At the vdW-DF-C09 level, BaMg₂Sb₂ [No. 129] (remark: doubtful: it includes the strain energy of another functional's geometry) shows a formation energy of -0.67 eV per atom.

According to r2SCAN, Va_Cl⁰ in potassium tetrachloropalladate(II) [No. 123] (periodic cell with 28 atoms) has a net spin moment of the cell of 0.999 μB and a largest spin moment on one atom of 0.677 μB.

According to PBEsol, Va_Ti⁰ in HfTi₂N₃ [No. 164] (24-atom cell, chemical potentials of the pure elements) has a formation energy of 3.70 eV.

At the PBEsol level, the (110) surface plane of HfZrC₂ [No. 123] (9.3 Å thick layer) shows a mean distance to the nearest neighbour of 2.269 Å, a distance between the film's outermost nuclei of 6.981 Å and a shortest distance between two atoms of 2.204 Å.

According to r2SCAN+D3(BJ), Va_W⁰ (next to 6 Se) in W₂SSe₃ [No. 156] (24-atom cell, chemical potentials of the pure elements) has a formation energy of 5.10 eV.

According to PBE, the (100) surface plane of CuSnO₂ [No. 107] (7.7 Å thick layer) (remark: doubtful: it includes the strain energy of another functional's geometry) has a surface energy of 0.43 J/m².

At the PBE level, the (100) surface plane of niobium diphosphide [No. 12] (11.6 Å thick layer) (remark: doubtful: it includes the strain energy of another functional's geometry) shows a surface energy of 2.17 J/m².

At the HSE06@PBE level, the (0001) surface plane of α-quartz silica (12.7 Å thick layer) shows an ionization energy of 9.75 eV. Measurements on SiO2 (amorphous) find an ionisation energy of 9.4 eV.

According to PBE, a neutral Ga vacancy in InGaAlN3 [P3m1] (under -1.5% of biaxial strain in the (0001) plane (on the ordered crystal's own axes), 24-atom cell) has a mean outward shift of the defect site's first shell of neighbours of 0.201 Å and a largest shift of a host atom of 0.203 Å.

At the LDA level, the (110) surface of ScInN2 [P4/mmm] (4.6 Å film) (remark: doubtful: it includes the strain energy of another functional's geometry) shows a surface energy of 1.19 J/m².

According to revPBE, the (110) surface plane of cubic cadmium telluride [No. 216] (9.2 Å thick layer) has an electron affinity of 3.44 eV. Experiment gives CdTe (F-43m) an electron affinity of 4.28 eV.

According to r2SCAN+D3(BJ)-ATM, the (11-20) surface of rhombohedral Bi [R-3m] (13.8 Å film) has a density of states within about 0.2 eV of the Fermi level of 0.239 states/eV per atom.

At the SevenNet-l3i5 (machine-learned potential) level, the (112̄0) surface plane of CuPt-ordered InGaSb₂ (4.5 Å thick layer) shows a surface energy of 0.30 J/m².

According to PET-MAD-S 1.6+D3(BJ) (machine-learned potential), the (100) surface of LiBeAs [P4/nmm] (7.5 Å film) has a surface energy of 0.92 J/m².

At the PBE level, the (110) surface plane of TiRuNiAl [No. 99] (6.4 Å thick layer) shows a work function of 4.68 eV.

At the PBE level, the (101̄0) surface plane of hcp ruthenium [No. 194] (7.0 Å thick layer) shows a density of states within about 0.2 eV of the Fermi level of 1.382 states/eV per atom.